When NbSiC2 (No. 156) ((0001) plane strained biaxially by -0.8%) is calculated with PBE, the mean atomic volume is 12 Å³/atom.
We ran PBE on CdSiCS (P3m1) (-1% uniaxial strain along [0001]) and found that its mean atomic volume is 16 Å³/atom.
When Tl (P63/mmc) is calculated with PET-OMat-S (machine-learned potential), the mean atomic volume is 32 Å³/atom. Experimentally, Tl (P63/mmc) has a volume of 28.04 Å³/atom (5 K, diffraction).
When Mg3VO4 (No. 221) is calculated with CHGNet 0.3.0 (machine-learned potential), the mean atomic volume is 10 Å³/atom.